Computed values

ZrCuSi2 (P4/nmm)
functional: PBEsol
density of states within about 0.2 eV of the Fermi level: 0.397 states/eV per atom

HfSnGeSiO₈ (No. 5)
functional: SevenNet-l3i5 (machine-learned potential)
volume: 10.4 Å³ per atom

CoNiSi₄ (No. 59), Fe-on-Co substitution (Fe_Co), 1 in 4
functional: revPBE
density of states within about 0.4 eV of the Fermi level: 0.248 states/eV per atom

Sn₅Si (No. 164), neutral vacancy on the Sn sublattice (V_Sn) (site 5 of 5), 36-atom cell, Sn-rich
functional: PET-OMat-S (machine-learned potential)
formation energy: 1.45 eV

(112̄0)-oriented PdInSn₂ surface (No. 164), 8.9 Å film
functional: PBEsol
mean distance to the nearest neighbour: 2.714 Å
distance between the film's outermost nuclei: 6.880 Å
shortest distance between two atoms: 2.700 Å

(100)-oriented Ga₄AlAs₄Sb surface (No. 44), 6.2 Å film
functional: PBE
ionization energy: 4.72 eV

Ta (Im-3m), Nb substituting for Ta, 1 in 32
functional: PET-OMAD-S (machine-learned potential)
substitution energy: 0.00 eV

Cs2ZrI6 (Fm-3m), (111) surface, 6.7 Å film
functional: HSE06@PBE
calculated band gap: 3.23 eV

ScAlN2 (Cm), Cd substituting for Al, under +1.5% of biaxial strain in the (10-10) plane ({211} on the underlying cubic axes), 1 in 9
functional: mBJ
calculated widest gap near the Fermi level: 3.012 eV
calculated gap between filled and empty levels: 0.000 eV

hexagonal BaVSe3 (P63/mmc)
functional: HSE06
calculated band gap: 0.00 eV

AlCu (No. 123), neutral H at an interstitial site (Hᵢ), 32-atom cell
functional: r2SCAN
density of states within about 0.4 eV of the Fermi level: 0.280 states/eV per atom

GaAl₅Sb₆ (No. 6), neutral vacancy on the Sb sublattice (V_Sb) (site 5 of 6), 24-atom cell
functional: r2SCAN+D3(BJ)
remark: doubtful
net spin moment of the cell: 0.333 μB
largest spin moment on one atom: 0.029 μB

Cs₄Sn₃PbF₁₂ (No. 229)
functional: PBE
hole mass (harmonic mean over directions): 0.234 m_e

TaCu (R-3m), neutral H interstitial, 32-atom cell
functional: PW91
density of states within about 0.4 eV of the Fermi level: 0.716 states/eV per atom

AuLaO₂ (No. 194), Pb-on-La substitution (Pb_La), 1 in 8
functional: PBEsol
lattice constant a: 3.837 Å
lattice constant c: 11.85 Å
mean distance from the doped site to its 6 nearest neighbours: 2.436 Å
change in volume per atom: -0.121 %

CoNi2Si6 (Immm)
functional: PBE
density of states within about 0.4 eV of the Fermi level: 0.169 states/eV per atom

(112̄0)-oriented CuPt-ordered InAs₀.₅Sb₀.₅ surface, 6.8 Å film
functional: PBE
calculated band gap: 0.39 eV
experimental value: InAs0.5Sb0.5 (alloy, zinc blende, F-43m): band gap 0.11 eV (film, 5 K, magneto-infrared transmission)

Na₃LiC₂O₆ (No. 8)
functional: MACE-MPA-0 (machine-learned potential)
formation energy: -1.89 eV per atom

hexagonal-diamond Ge (P63/mmc), (0001) surface, 13.4 Å film, hydrogen-capped
functional: PBE
work function: 4.31 eV

Hf₂TiSnS₈ (No. 8), two-dimensional crystal, 1 layer
functional: LDA
electron affinity: 5.88 eV

(100)-oriented Al₃As₂Sb surface (No. 44), 4.1 Å film
functional: HSE06
ionization energy: 5.93 eV

ScGaN2 (P3m1), (11-20) surface, 5.0 Å film
functional: HSE06
electron affinity: 2.46 eV

Pb₂ZrTiO₆ (No. 25), neutral vacancy on the O sublattice (V_O) (next to 2 Zr), 30-atom cell, from the pure elements
functional: r2SCAN
remark: doubtful: it includes the strain energy of another functional's geometry
formation energy: 5.64 eV

GaAl₃Sb₂As₂ (No. 6)
functional: r2SCAN
mean distance from Sb to its 4 nearest neighbours: 2.649 Å
mean distance from As to its 4 nearest neighbours: 2.486 Å